DFT results

Formula & Space group & Case & Functional & Remark & Result & experiment \\
\hline
trigonal Ba3CdTa2O9 (barium cadmium tantalate) & P-3m1 & substitutional hafnium on the tantalum site (Hf_Ta), 1 of 4 replaced & DFT (PBE) & - & lattice constant a 5.968 Å; lattice constant c 7.388 Å; mean distance from the doped site to its 6 nearest neighbours 2.088 Å; change in volume per atom 0.986 % & - \\
cubic AlSb (aluminum antimonide) & F-43m & neutral aluminum vacancy (V_Al), simulation box of 32 atoms & DFT (PBEsol) & doubtful: the moment doesn't fit the electron count, so bands are partly filled on this k-mesh & net spin moment of the cell 1.853 μB; largest spin moment on one atom 0.114 μB & - \\
tetragonal MnAu4(1 1 0) slab & I4/m & thickness t = 9.1 Å & PET-OMat-S (machine-learned potential) & - & surface energy 1.0 J/m² & - \\
rhombohedral Sb2SeTe2 & R3m & - & MACE-MPA-0+D3(BJ) (machine-learned potential) & - & volume 30 Å³ per atom & Sb2SeTe2 (R-3m): volume = 30.32 Å³/atom (302 K, diffraction) \\
α-cobalt(0001) slab & P63/mmc & thickness t = 9.9 Å & DFT (PBE) & - & density of states within about 0.2 eV of the Fermi level 0.937 states/eV per atom; spin polarisation near the Fermi level -67.12 %; largest spin moment on one atom 1.766 μB & - \\
monoclinic MgSb2(0 1 0) slab & P21/m & thickness t = 4.0 Å & PET-OMat-S (machine-learned potential) & - & surface energy 0.3 J/m² & - \\
orthorhombic ZrTiSi4 & Amm2 & neutral silicon vacancy (V_Si) (site 1 of 4), pure-element reservoirs, 30-atom supercell & DFT (PBEsol) & - & formation energy 1.5 eV & - \\
zincblende gallium nitride & F-43m & substitutional iron on the gallium site (Fe_Ga), 1 of 16 replaced & DFT (PBEsol) & - & lattice constant a 4.498 Å; mean distance from the doped site to its 4 nearest neighbours 1.955 Å; change in volume per atom 0.091 % & - \\
triclinic SiGe & P1 & substitutional arsenic on the germanium site (As_Ge) (site 6 of 6), 1 of 24 replaced & PET-MAD-S 1.6 (machine-learned potential) & - & substitution energy 0.2 eV & - \\
Hf4PtS8Se2 & - & nanosheet & r²SCAN+rVV10 & - & formation energy -1.4 eV per atom & - \\
tetragonal Li2TiF6 (lithium hexafluorotitanate) & P42/mnm & (0 0 1)-oriented surface, thickness t = 13.4 Å & DFT (PBEsol) & - & mean distance to the nearest neighbour 1.888 Å; distance between the film's outermost nuclei 11.60 Å; shortest distance between two atoms 1.855 Å & - \\
ZrTiSeS5 & Pm & sheet, 1 layer & vdW-DF-cx & doubtful & ionization potential 5.8 eV & - \\
WMoS4 & - & nanosheet, with +1% equibiaxial strain applied in the sheet plane & HSE06@PBE & - & ionization potential 6.0 eV & - \\
orthorhombic NaO4Cl & Cmcm & - & SCAN & - & formation energy -0.7 eV per atom & formation enthalpy = -383.3 kJ/mol (298.15 K, evaluated thermochemical table) \\
Ni2Au3Al3 & P4mm & (110) surface, 9.2 Å film & DFT (PBE) & doubtful: it includes the strain energy of another functional's geometry & surface energy 0.9 J/m² & - \\
SnSiC2 & P3m1 & neutral H interstitial, 32-atom cell, from the pure elements & DFT (r2SCAN) & doubtful: it includes the strain energy of another functional's geometry & formation energy 2.6 eV & - \\
tetragonal Hf2Pd & I4/mmm & substitutional zirconium on the hafnium site (Zr_Hf), 25% Zr-doped & PW91 & - & density of states within about 0.4 eV of the Fermi level 0.692 states/eV per atom & - \\
trigonal YbMg2Sb2(0001) slab & P-3m1 & thickness t = 7.4 Å & HSE03 & 4f levels left out & electron affinity 2.3 eV & - \\
MnSe & R-3m & Sb substituting for Mn, 1 in 14 & DFT (PBE) & - & lattice constant a 3.846 Å; lattice constant c 9.394 Å; mean distance from the doped site to its 6 nearest neighbours 2.851 Å; change in volume per atom 2.071 % & - \\
2H-cadmium iodide & P-3m1 & nanosheet, 2-layer slab & HSE06@PBE & - & computed smallest direct gap 3.410 eV & CdI2 (P63mc): smallest direct gap = 3.8 eV (at an unstated temperature, by optical reflectivity, on a single crystal) \\
hexagonal WMo3C4 & P-6m2 & - & DFT (PBEsol) & - & density of states within about 0.4 eV of the Fermi level 0.205 states/eV per atom & - \\
monoclinic SnPtTe4 & P2/m & neutral carbon in an interstitial position (C_i), pure-element reservoirs, 24-atom supercell & TPSS & doubtful: it includes the strain energy of another functional's geometry & formation energy 3.7 eV & - \\
phenacite-type germanium nitride & - & - & PBE0 & - & computed widest gap near the Fermi level 4.479 eV; computed gap between filled and empty levels 4.479 eV & - \\
monoclinic Sn2GeSiO8 & C2 & neutral germanium self-interstitial (Ge_i), simulation box of 24 atoms & HSE06@PBE & - & computed widest gap near the Fermi level 2.553 eV; computed gap between filled and empty levels 2.553 eV & - \\